DFT results

Formula, Symmetry, Functional, Remark, Volume per atom [Å^3/atom], experimental value
Sc2Al2SiO8, "C2/m, #12", SevenNet-0 (machine-learned potential), -, 10.4, -
K2Na2OI2, "I4/mmm, #139", DFT-PBEsol, doubtful: it relaxed to a cell whose proportions differ from the given one's by over 8%, 30.4, -
AlAg, P4/mmm, EAM (force field), -, 16.7, AlAg (R-3m): volume 17.18 Å³/atom (diffraction)
TaVN2, P3m1, DFT-PBEsol, -, 11.6, -
α-V2O5, Pmmn, PET-MAD-S 1.6 (machine-learned potential), -, 12.9, volume 12.65 Å³/atom (diffraction)
B1 InN, -, DFT-PBE, -, 13.0, InN (P63mc): volume 15.39 Å³/atom (diffraction)
TiTaSi4, "F222, #22", DFT-r2SCAN, -, 14.2, -
PbSb2O6-type SrSb2O6, "P-31m, #162", DFT-PBEsol, -, 14.6, "volume 14.35 Å³/atom (294 K, diffraction)"
Ba2Sr3Ta2Nb2O15, "P3m1, #156", DFT-PBEsol, -, 13.5, -
AlIn3PAs3, Pm, MACE-MPA-0 (machine-learned potential), -, 27.2, -
B1 TaC, -, DFT-PBEsol, -, 10.9, volume 11.04 Å³/atom (diffraction)
WSSe, "P-6m2, #187", rVV10, -, 19.9, -